formula, space group, case, functional, remark, result, observed
orthorhombic SnZn2Au3Sc3, "Amm2, #38", -, HSE06 hybrid DFT, -, density of states N(E) averaged over approximately E_F ± 0.4 eV 0.332 states/eV per atom, -
monoclinic BiSbTe3, "C2/m, #12", "P on the Te site (P_Te) (next to 4 Te), 16.7% P-doped", sX-LDA, -, density of states N(E) averaged over approximately E_F ± 0.4 eV 0.380 states/eV per atom, -
tetragonal CuNiZrSi2, "I-4m2, #119", "Nb on the Zr site (Nb_Zr), substituted fraction x = 1/5", r2SCAN+rVV10, -, density of states N(E) averaged over approximately E_F ± 0.4 eV 0.277 states/eV per atom, -
monoclinic Al6CuTi7, "P2/m, #10", "Mo on the Ti site (Mo_Ti) (site 2 of 4), substituted fraction x = 1/14", HSE06 hybrid DFT, -, density of states N(E) averaged over approximately E_F ± 0.4 eV 0.591 states/eV per atom, -
Ti3SiGe2, P63/mmc, "Ta substituting for Ti (next to 6 Ge), 1 in 18", DFT (PBEsol), -, density of states N(E) averaged over approximately E_F ± 0.4 eV 0.432 states/eV per atom, -
monoclinic Pb2Sc, "P2_1/m, #11", -, optPBE-vdW, -, density of states N(E) averaged over approximately E_F ± 0.4 eV 0.676 states/eV per atom, -
tetragonal In5CP4, "I4/m, #87", -, DFT-LDA, -, density of states N(E) averaged over approximately E_F ± 0.4 eV 0.517 states/eV per atom, -
HfTiSSe3, P3m1, "I substituting for Se (site 6 of 6), 1 in 18", rVV10, -, density of states N(E) averaged over approximately E_F ± 0.4 eV 0.407 states/eV per atom, -
cubic AgLaMg2, "F-43m, #216", "Zn on the Mg site (Zn_Mg) (next to 4 Ag and 4 Mg), substituted fraction x = 1/16", HSE06 hybrid DFT, -, density of states N(E) averaged over approximately E_F ± 0.4 eV 0.496 states/eV per atom, -
Pt8Sb, C2/m, -, r2SCAN meta-GGA, -, density of states N(E) averaged over approximately E_F ± 0.4 eV 0.914 states/eV per atom, -
monoclinic Pd3RuSiGe3, "Pm, #6", -, DFT (PBEsol), -, density of states N(E) averaged over approximately E_F ± 0.4 eV 0.312 states/eV per atom; formation energy referenced to the Pm phases of RuPd3Ge4 and RuPd3Si4 9.350 meV per atom, -
monoclinic Mo2Ge3, "C2/m, #12", "neutral native Mo interstitial (Mo_i), 30 atoms per supercell", r2SCAN meta-GGA, -, density of states N(E) averaged over approximately E_F ± 0.4 eV 0.458 states/eV per atom, -
monoclinic W3NbS6Te2, "Cm, #8", -, rVV10, -, density of states N(E) averaged over approximately E_F ± 0.4 eV 0.324 states/eV per atom, -
MnSn2, I4/mcm, -, DFT-LDA, -, density of states N(E) averaged over approximately E_F ± 0.4 eV 0.639 states/eV per atom; spin polarization around the Fermi energy -25.69 %; largest atomic spin magnetic moment 2.094 Bohr magnetons, "ordered moment = 2.33 μB (for Mn, neutron diffraction)"
orthorhombic Ta5B2P, "Fmmm, #69", "Hf on the Ta site (Hf_Ta) (4-fold site), substituted fraction x = 1/20", DFT-LDA, -, density of states N(E) averaged over approximately E_F ± 0.4 eV 0.232 states/eV per atom, -
trigonal Pt4TiS3Se7, "P3m1, #156", "neutral Se-on-S antisite defect (Se_S) (site 3 of 3), 45 atoms per supercell", rev-vdW-DF2, "doubtful: the average over energy may be far from the value at the Fermi level itself, and can even change the other way", density of states N(E) averaged over approximately E_F ± 0.4 eV 0.248 states/eV per atom, -